Calculated properties

In4Ga2Se5S, isolated sheet, -0.75% biaxial strain in its plane by PBE0@PBE → calculated direct band gap 3.474 eV
TaWSSe3 (P3m1) by rev-vdW-DF2 → crystal density 8.493 g/cm^3, average nearest-neighbour interatomic distance 2.532 Å, lattice parameter a 3.344 Å, c-axis lattice parameter 12.79 Å, mean bond length between the Ta site and its 6 nearest neighbours 2.532 Å
SnPbSi (Cm) by PBE → lowest zone-centre optic mode frequency (negative when imaginary) 34.34 cm^-1
Mg3Hg3Se2Te4 (P3m1) by LDA (remark: doubtful: it includes the strain energy of another functional's geometry) → ΔEf -0.58 eV/atom
GeTe (P63/mmc) by optB88-vdW → bulk modulus 47 GPa; vs experimental value: GeTe (R3m): bulk modulus = 36.7 GPa (resonant ultrasound spectroscopy at room temperature)
Pb2TiSnO6 (P4/mmm) by SCAN (remark: doubtful: it includes the strain energy of another functional's geometry) → ΔEf -2.09 eV/atom
face-centered cubic Co by PBEsol → bulk modulus 237 GPa; vs experimental value: bulk modulus = 187 GPa (fcc)
body-centered cubic Au by PBE → volume per atom 18.0 Å^3/atom; vs experimental value: Au (Fm-3m): volume = 16.96 Å³/atom (diffraction)
PtNiCu4Ga4 (P4mm) by PW91 (remark: doubtful: the k-mesh, or the interpolation on it, may be too coarse) → electronic DOS in a window of about ±0.2 eV centered on the Fermi energy 0.446 states/eV per atom
ZrGe3O8 (C222), -0.5% biaxial strain in the (001) plane by PBE → lattice parameter a 5.370 Å, b-axis lattice constant 9.659 Å, c-axis lattice parameter 5.442 Å, crystal density 5.143 g/cm^3, average nearest-neighbour interatomic distance 1.929 Å, shortest bond length from Ge to its first coordination sphere 1.895 Å
WMoPt2 (Pm), +4.5% uniaxial strain along [001] by PET-MAD-S 1.6 (machine-learned potential) → volume per atom 15.6 Å^3/atom
FeAlO3 (R-3) by SevenNet-l3i5 (machine-learned potential) → volume per atom 9.6 Å^3/atom; vs experimental value: FeAlO3 (Pna21): volume = 9.85 Å³/atom (298 K, diffraction)